Computed values

When In2AlP3 [Imm2] (lattice fixed to that of In2AlAs3) is calculated with HSE06@PBE, the calculated band-gap energy is 1.36 eV.

We ran HSE06 on HfZr2Pt2NiAl3 [Imm2] and found that its calculated band-gap energy is 0.00 eV.

We ran HSE06 on Sr2HfZrSb4 [P2/m] and found that its calculated band-gap energy is 0.00 eV.

Experimentally, unstrained HgS (α (cinnabar, hexagonal), P3121) has a band gap of 2.0 eV. We ran HSE06+D3 on cinnabar (HgS) [P3221] (-1.5% biaxial strain in the (11-20) plane) (remark: doubtful: two programs disagree under rev-vdW-DF2) and found that its calculated band-gap energy is 2.48 eV.

We ran PBEsol on LaTlS2 [R-3m] (P2/m order with 50% unlike pairs) and found that its calculated band-gap energy is 1.83 eV.

When Au2HgSiS3Se [Cm] is calculated with TM, the calculated band-gap energy is 0.56 eV.

We ran PBEsol on BaSnF6 [Fm-3m] (biaxially strained by +1.6% in the (111) plane) and found that its calculated band-gap energy is 5.84 eV.

When Cu2Ga2S5 [P63/mmc] is calculated with HSE06, the calculated band-gap energy is 0.00 eV.

We ran HSE06 on Sc4Pd3Au [Pm] and found that its calculated band-gap energy is 0.00 eV.

When weberite-type Gd3NbO7 [C2221] is calculated with TM, the calculated band-gap energy is 2.60 eV.

When Cd2HgZnTe4 [Cm] (+3% shear strain between [001] and [010]) is calculated with HSE06, the calculated band-gap energy is 1.07 eV.

When MgSn4S2Te3 [I4/mmm] is calculated with r²SCANh, the calculated band-gap energy is 0.38 eV.

When Ga4Al2P3As3 [Pm] is calculated with GW (G0W0 from PBE), the calculated band-gap energy is 1.70 eV.

We ran HSE06+D3 on RuO4 [C2/c] and found that its calculated band-gap energy is 3.88 eV.

When SrMoS4 [I41/amd] (biaxially strained by +1.5% in the (001) plane) is calculated with M06-SX, the calculated band-gap energy is 2.14 eV.

In the lab, NpO2 (Fm-3m) shows an optical gap of 2.85 eV (give or take 0.1, at room temperature, by optical absorption, on an epitaxial film). We ran PBEsol+SOC on fluorite NpO2 (remark: doubtful) and found that its calculated band-gap energy is 0.00 eV.

We ran LDA on NbF4 [I4/mmm] (biaxially strained by +3% in the (001) plane) and found that its calculated band-gap energy is 0.00 eV.

We ran OFR2 on 3R-Ta2CS2 [R-3m] (+1% biaxial strain in the (0001) plane) and found that its calculated band-gap energy is 0.00 eV.

When ZrSi7C3Ge5 [R3m] is calculated with PBEsol, the calculated band-gap energy is 0.00 eV.

When LuVNO [P4/mmm] (biaxially strained by +3% in the (001) plane) is calculated with HSE06, the calculated band-gap energy is 2.10 eV.

We ran r2SCAN on HfWO5 [C2/m] (-0.5% uniaxial strain along [001]) and found that its calculated band-gap energy is 2.24 eV.

When unstrained TiRu2Si (Fm-3m) is measured, the band gap is 0.24 eV (polycrystal). We ran HSE06 on L21 TiRu2Si (uniaxial [110] strain of -0.5%) and found that its calculated band-gap energy is 0.71 eV.

When C8H4N2Se2 [P21/c] is calculated with DD-r²SCANH, the calculated band-gap energy is 4.84 eV.

We ran TASK on CsSbTe2 [R3m] (shear strain of +2.4% between the [0001] and [11-20] directions) and found that its calculated band-gap energy is 1.23 eV.

We ran HSE06 on Sr3Fe2O4Cl2 [I4/mmm] and found that its calculated band-gap energy is 0.00 eV.

When C4H5NO4S [P-1] (biaxially strained by +1% in the (100) plane) is calculated with GW (G0W0 from r²SCAN), the calculated band-gap energy is 6.57 eV.

We ran r²SCAN+D3(BJ) on Zr3S2Te2Se2 [P1] (P1 chemical order, 53% hetero-pairs) and found that its calculated band-gap energy is 0.35 eV.

When B2PAs [P3m1] (biaxially strained by +2.4% in the (0001) plane, cell otherwise fixed) is calculated with HSE06@PBE, the calculated band-gap energy is 1.63 eV.

When TiP-type HfAs [P63/mmc] (+3% biaxial strain in the (0001) plane, other dimensions held) is calculated with PBEsol, the calculated band-gap energy is 0.00 eV.

We ran LDA+U on Gd2MnIr4As3 [P-4m2] and found that its calculated band-gap energy is 0.00 eV.

We ran LDA on Hf3TiS8 [R-3m] and found that its calculated band-gap energy is 0.39 eV.

We ran HSE06 on BiScCl6 [R-3] and found that its calculated band-gap energy is 4.08 eV.